First-principles data

Task: estimate the DFT-r2SCAN result for Cd2Cu2MnTi2 (I4/mmm).
Answer: shear modulus 54 GPa and Young's modulus 141 GPa

Task: estimate the DFT-r2SCAN result for Nb3Ta2Te4 (C2/m).
Answer: shear modulus 27 GPa and Young's modulus 69 GPa

Q: What does DFT-r2SCAN give for PdRuFe7V (P4mm)?
A: The shear modulus is 73 GPa and the Young's modulus is 192 GPa.

Task: estimate the DFT-r2SCAN result for ordered Li2Hf0.75Ti0.25N2 (P-1).
Answer: shear modulus 122 GPa and Young's modulus 279 GPa

Task: estimate the DFT-r2SCAN result for Cu4ScLu (F-43m).
Answer: shear modulus 45 GPa and Young's modulus 118 GPa

Q: What does DFT-r2SCAN give for NbCuO3 (P-1)?
A: The shear modulus is 24 GPa and the Young's modulus is 66 GPa.

Task: estimate the r2SCAN+rVV10 result for GaZrSc3Si2Te (Cmcm).
Answer: shear modulus 55 GPa and Young's modulus 133 GPa

Q: What does DFT-r2SCAN give for Au2Mo3Si6 (Immm)?
A: The shear modulus is 70.8 GPa and the Young's modulus is 188 GPa.

Task: estimate the DFT-r2SCAN result for Pt5Ca (P6/mmm).
Answer: shear modulus 80 GPa and Young's modulus 209 GPa

Task: estimate the DFT-r2SCAN result for Kurrol's salt (sodium metaphosphate) (P2_1/c).
Answer: shear modulus 24 GPa and Young's modulus 59 GPa

Q: What does DFT-r2SCAN give for Ga2InTi6 (C2/m)?
A: The shear modulus is 63 GPa and the Young's modulus is 160 GPa.

Task: estimate the DFT-r2SCAN result for SnTi36MgSi16N18 (P-6m2).
Answer: shear modulus 121 GPa and Young's modulus 299 GPa

Q: What does DFT-r2SCAN give for NdRuGe (P4/nmm)?
A: The shear modulus is 45 GPa and the Young's modulus is 114 GPa.

Task: estimate the r2SCAN+U result for Nd2CuS2O14Te2 (P-1).
Answer: shear modulus 30 GPa and Young's modulus 75 GPa

Q: What does DFT-r2SCAN give for CoZn2CuS4 (I-42m)?
A: The shear modulus is 26 GPa and the Young's modulus is 71 GPa.

Q: What does r2SCAN+rVV10 give for cubic perovskite TaSrO3 (Pm-3m)?
A: The shear modulus is 89 GPa and the Young's modulus is 234 GPa.

Task: estimate the r2SCAN+rVV10 result for Zr6CuBi6S19Cl5 (Pmn2_1).
Answer: shear modulus 14 GPa and Young's modulus 36 GPa

Q: What does DFT-r2SCAN give for Au5Rb (P6/mmm)?
A: The shear modulus is 27 GPa and the Young's modulus is 74 GPa.

Q: What does DFT-r2SCAN give for monostrontium ruthenate (SrRuO3) (Cmcm)?
A: The shear modulus is 81 GPa and the Young's modulus is 208 GPa.
Measurements on SrRuO3 (Pnma) find a shear modulus of 60.1 GPa (sound velocities) and a Young's modulus of 161 GPa (sound velocities).

Q: What does DFT-r2SCAN give for C40 titanium disilicide?
A: The shear modulus is 128 GPa and the Young's modulus is 299 GPa.
Experiment gives TiSi2 (Fddd) a shear modulus of 115 GPa and a Young's modulus of 258.9 GPa (293 K).

Task: estimate the r2SCAN+rVV10 result for Al4Ga6Zn3Ge3P16 (P-43n).
Answer: shear modulus 55 GPa and Young's modulus 137 GPa

Task: estimate the DFT-r2SCAN result for Zn4B6O12S (I-43m).
Answer: shear modulus 91 GPa and Young's modulus 235 GPa

Task: estimate the DFT-r2SCAN result for BaPbS2 (P21/c).
Answer: shear modulus 15 GPa and Young's modulus 40 GPa

Task: estimate the r2SCAN+rVV10 result for AlAsS (Pbam).
Answer: shear modulus 17 GPa and Young's modulus 42 GPa

Task: estimate the DFT-r2SCAN result for Hg4Pd3Ni (P4/mmm).
Answer: shear modulus 33 GPa and Young's modulus 90 GPa

Q: What does DFT-r2SCAN give for Fe3ZnN4 (P-43m)?
A: The shear modulus is 52 GPa and the Young's modulus is 142 GPa.

Q: What does DFT-r2SCAN give for TiIrGe (F-43m)?
A: The shear modulus is 53 GPa and the Young's modulus is 143 GPa.

Q: What does DFT-PBEsol give for RbCuSe (Pnma)?
A: The shear modulus is 11 GPa and the Young's modulus is 29 GPa.

Task: estimate the DFT-r2SCAN result for Al2BeSiO6 (Cmce).
Answer: shear modulus 150 GPa and Young's modulus 366 GPa

Task: estimate the r2SCAN+rVV10 result for Sn2BiTe4 (R-3m).
Answer: shear modulus 13 GPa and Young's modulus 35 GPa

Task: estimate the DFT-r2SCAN result for Ga2PdS4 (P2/c).
Answer: shear modulus 18 GPa and Young's modulus 45 GPa

Q: What does DFT-r2SCAN give for Hg2Rh4Mg5 (I4/mmm)?
A: The shear modulus is 32 GPa and the Young's modulus is 87 GPa.